Simulation summary

We ran DFT-r2SCAN on Hf2ReRh intermetallic (Fm-3m, No. 225) and found that its net magnetization is 0.00 μ_B/atom.

We ran DFT-r2SCAN on Co2TiSi (P4/mmm) and found that its net magnetization is 0.52 μ_B/atom. When Co2TiSi (L2_1 Heusler, Fm-3m) is measured, the saturation moment per atom is 0.49 μB (5 K, SQUID magnetometry).

When Li8Ga2As2S3 (P-3m1, No. 164) is calculated with DFT-r2SCAN, the net magnetization is 0.00 μ_B/atom.

We ran DFT-r2SCAN on PrPtSb (P63mc) (remark: 4f moments left out) and found that its net magnetization is 0.00 μ_B/atom.

When Na19Ag4CuGe8Se28 (P1, No. 1) is calculated with HSEsol, the net magnetization is 0.00 μ_B/atom.

When cadmium zinc telluride (CdZnTe2) (R3m, No. 160) is calculated with r2SCAN+rVV10, the net magnetization is 0.00 μ_B/atom.

When Ti2InBi intermetallic (P4/nmm, No. 129) is calculated with DFT-r2SCAN, the net magnetization is 0.00 μ_B/atom.

When Bi7Cu8Ga(P2Se6)8 (C2, No. 5) is calculated with HSE06+D3, the net magnetization is 0.00 μ_B/atom.

We ran r2SCAN+rVV10 on Li5SbTe (P4/mmm, No. 123) and found that its net magnetization is 0.00 μ_B/atom.

We ran r2SCAN+rVV10 on lithium silver fluoride (LiAgF4) (P21/c, No. 14) and found that its net magnetization is 0.00 μ_B/atom.

We ran r2SCAN+rVV10 on zinc tin telluride (Zn19SnTe20) (I-4, No. 82) and found that its net magnetization is 0.00 μ_B/atom.

We ran DFT-r2SCAN on titanium tungsten carbide (TiWC2) (I41/amd, No. 141) and found that its net magnetization is 0.00 μ_B/atom.